{"compound": "Hf-Pt-Co-Al compound Hf3Pt2CoAl3", "space_group": "P-62m", "method": "GGA-PBEsol", "minimum optical phonon frequency ω_min at the Γ point (imaginary modes negative) [cm-1]": 99.50}
{"compound": "SnGe8C7", "space_group": "P3m1", "method": "HSE", "computed bandgap energy [eV]": 0.00}
{"compound": "tantalum niobium rhenium sulfide TaNbReS6", "space_group": "Cm", "method": "PET-MAD-S 1.6 (machine-learned potential)", "remark": "doubtful: it includes the strain energy of another functional's geometry", "heat of formation [eV atom⁻¹]": -0.99}
{"compound": "CdF2", "space_group": "Pnma", "system": "+1% biaxial strain in the (010) plane", "method": "r²SCAN", "average volume per atom [A^3/atom]": 12.2, "measured": "unstrained CdF2 (Fm-3m): volume 13.03 Å³/atom (diffraction)"}
{"compound": "CsCl-type rhodium aluminide", "system": "under biaxial strain of -0.75% in the (001) plane", "method": "HSE", "DOS within ~0.2 eV of EF [states/eV per atom]": 0.173, "average band velocity magnitude at EF [10⁵ m/s]": 8.270}
{"compound": "CoPt3Ni3", "space_group": "Imm2", "method": "r2SCAN-L", "remark": "doubtful: it includes the strain energy of another functional's geometry", "heat of formation [eV atom⁻¹]": -0.03}
{"compound": "PbFI", "system": "sheet", "method": "HSE", "EA [eV]": 3.98}
{"compound": "Ta8Ru3Cu5", "space_group": "P4mm", "method": "MACE-MPA-0 (machine-learned potential)", "minimum optical phonon frequency ω_min at the Γ point (imaginary modes negative) [cm-1]": 36.29}
{"compound": "B20 MnSi", "space_group": "P213", "system": "-1% biaxial strain in the (110) plane", "method": "GGA-PBEsol", "ρ [g/cm3]": 6.207, "avg. NN distance rNN [Å]": 2.258, "shortest bond length from Si to its first coordination sphere [Å]": 2.250, "distance from silicon to the furthest atom in its first coordination sphere [Å]": 2.786, "(110) out-of-plane strain [%]": 0.576, "measured": "unstrained MnSi (cubic, P213): density 5.9 g/cm³"}
{"compound": "Nb-Ru compound Nb8Ru", "space_group": "I4/mmm", "system": "uniaxial strain ∥ [100]: +1%", "method": "GGA-PBEsol", "average volume per atom [A^3/atom]": 17.0}
{"compound": "Ca2TiO4", "space_group": "P4122", "method": "SevenNet-l3i5 (machine-learned potential)", "heat of formation [eV atom⁻¹]": -3.07}
{"compound": "V-Mo-Pt compound VMoPt14", "space_group": "Imm2", "method": "PBEsol+DMFT", "computed bandgap energy [eV]": 0.00}
{"compound": "cesium sodium palladium hydride Cs3NaPd2H4", "space_group": "Amm2", "method": "vdW-DF3-opt1", "computed Eg^dir [eV]": 0.584}
{"compound": "Hf-Zr-In compound HfZr2In", "space_group": "P4/mmm", "method": "AM05", "remark": "doubtful", "average band velocity magnitude at EF [10⁵ m/s]": 3.053}
{"compound": "magnesium zinc chloride MgZn2Cl6", "space_group": "C2/m", "system": "-2.25% biaxial strain parallel to (001), zero out-of-plane strain", "method": "rVV10", "computed Eg^dir [eV]": 4.121}
{"compound": "AsBi5Ga6", "space_group": "R3", "method": "PET-OMAD-S (machine-learned potential)", "minimum optical phonon frequency ω_min at the Γ point (imaginary modes negative) [cm-1]": 27.70}